Simulation summary

| Formula | Space group | Case | Functional | Remark | Result | experimental value |
|---|---|---|---|---|---|---|
| pyrochlore bismuth iridate | - | - | mBEEF | - | DOS within ~0.4 eV of EF 0.337 states/eV per atom | - |
| C14 TaCo₂ | P6₃/mmc | - | AM05 | - | DOS within ~0.4 eV of EF 1.418 states/eV per atom | - |
| Sc₄Ir₃RhPt₄Zn₄ | P4̄3m | - | LDA (VWN) | - | DOS within ~0.4 eV of EF 0.396 states/eV per atom | - |
| CrMn₃Te₈ | R3̄m | - | BEEF-vdW | - | DOS within ~0.4 eV of EF 0.491 states/eV per atom; spin polarization around the Fermi energy 15.61 %; largest atomic spin magnetic moment 3.116 μB | - |
| MoPdS₄ | P2₁/c | - | mBEEF | - | DOS within ~0.4 eV of EF 0.540 states/eV per atom | - |
| Pd₂Au₈InSn | P1̄ | ε_biax = -2.25% in the (001) plane | r2SCAN | - | DOS within ~0.4 eV of EF 0.313 states/eV per atom; ⟨σ∥⟩ (tension positive) -2.061 GPa | - |
| NbPtS₂TeSe | P1 | P1 atomic arrangement with 80% mixed pairs | rev-vdW-DF2 | - | DOS within ~0.4 eV of EF 0.509 states/eV per atom | - |
| CoRh₆Au | P4/mmm | - | HSE06 | not the ground state | DOS within ~0.4 eV of EF 0.868 states/eV per atom; spin polarization around the Fermi energy -2.34 %; largest atomic spin magnetic moment 2.491 μB | - |
| Pb₃Nb₂TiO₉ | P3̄m1 | constrained to the Ba₃Nb₂TiO₉ lattice | GAM | - | DOS within ~0.4 eV of EF 0.356 states/eV per atom | - |
| Sr2FeO3Cl | P4/nmm | - | optB88-vdW | - | DOS within ~0.4 eV of EF 0.366 states/eV per atom; spin polarization around the Fermi energy -75.15 %; largest atomic spin magnetic moment 3.641 μB | ordered moment = 3.93 μB (for Fe, at 4 K, by neutron diffraction, on a powder) |
| vanadium disilicide (VSi₂) | Pnma | - | LDA | - | DOS within ~0.4 eV of EF 0.649 states/eV per atom | - |
| AgSb2Br12 | P-1 | +2.4% biaxial strain in the (001) plane | LDA | - | DOS within ~0.4 eV of EF 0.564 states/eV per atom | - |
| Au15AgSn4 | P4/mmm | - | HISS | - | DOS within ~0.4 eV of EF 0.271 states/eV per atom | - |
| ZrMn6AlIn3Sn2 | P-6m2 | no spin | r2SCAN | - | DOS within ~0.4 eV of EF 1.315 states/eV per atom | - |
| ZrTaCSn | P6₃mc | - | PBEsol | - | DOS within ~0.4 eV of EF 0.453 states/eV per atom | - |
| WAs | Cmcm | ε_biax = +3% in the (001) plane | HSE06 | - | DOS within ~0.4 eV of EF 0.402 states/eV per atom; energy difference ΔE with respect to the unstrained lattice 26.41 meV/atom; ⟨σ∥⟩ (tension positive) 7.953 GPa | - |
| Ti₃V₃CN₅ | P3m1 | - | TASK | - | DOS within ~0.4 eV of EF 0.561 states/eV per atom | - |
| La₃Rh₄Ge₄ | Immm | under biaxial strain of +3% in the (001) plane, other dimensions fixed | r2SCAN | - | DOS within ~0.4 eV of EF 0.592 states/eV per atom; energy difference ΔE with respect to the unstrained lattice 27.46 meV/atom; ⟨σ∥⟩ (tension positive) 6.764 GPa | - |
| AlGa3Sn4S4 | Pm | - | LDA | - | DOS within ~0.4 eV of EF 0.319 states/eV per atom | - |
| La₂RhPdB₂N₂ | C2 | - | r²SCAN+D3(BJ)-ATM | - | DOS within ~0.4 eV of EF 0.289 states/eV per atom; energy relative to the ordered P4̄m2 structure -6.519 meV/atom | - |
| WMo₂CrC₄ | Cm | - | PBEsol | - | DOS within ~0.4 eV of EF 0.254 states/eV per atom; total energy with respect to the Pmm2 configuration with 44% unlike-atom pairs 2.915 meV/atom | - |
| Cr₃AgS₈ | C2/m | - | TASK | - | DOS within ~0.4 eV of EF 0.298 states/eV per atom; spin polarization around the Fermi energy 56.80 %; largest atomic spin magnetic moment 3.156 μB | - |
| Ti₄PtNiAl₆ | Imm2 | - | r2SCAN | - | DOS within ~0.4 eV of EF 0.658 states/eV per atom | - |
| CoRh₂Te₂Se₂ | Imma | - | PBEsol | doubtful: the average over energy may be far from the value at the Fermi level itself, and can even change the other way | DOS within ~0.4 eV of EF 0.581 states/eV per atom | - |
| Pd₂Ge₂TeSe | P2₁ | - | PBEsol | - | DOS within ~0.4 eV of EF 0.287 states/eV per atom | - |
| VSn₂PtSe₈ | P3̄m1 | - | r²SCAN+SOC | - | DOS within ~0.4 eV of EF 0.296 states/eV per atom; largest atomic spin magnetic moment 1.613 μB; largest single-atom μ_orb (magnitude) 0.047 μB | - |
| dicobalt nitride (Co₂N) | Pbcn | - | HSEsol | - | DOS within ~0.4 eV of EF 0.446 states/eV per atom | - |
| Lu₂Br₅ | P2₁/m | under uniaxial strain of +1.5% in the [010] direction | rVV10 | doubtful: the average over energy may be far from the value at the Fermi level itself, and can even change the other way | DOS within ~0.4 eV of EF 0.370 states/eV per atom | - |
| Ga4Sb4P5As3 | Pmm2 | - | r²SCAN+rVV10 | - | DOS within ~0.4 eV of EF 0.282 states/eV per atom | - |
| Bi₂Ge₃S₃Te₃ | R3m | - | r²SCAN+SOC | - | DOS within ~0.4 eV of EF 0.253 states/eV per atom | - |
| Ca3V2O7 | I4/mmm | - | PBEsol | - | DOS within ~0.4 eV of EF 0.285 states/eV per atom | - |
| Ru₃GaGe₂ | P6/mmm | P6/mmm atomic arrangement with 30% mixed pairs | r2SCAN | - | DOS within ~0.4 eV of EF 1.135 states/eV per atom | - |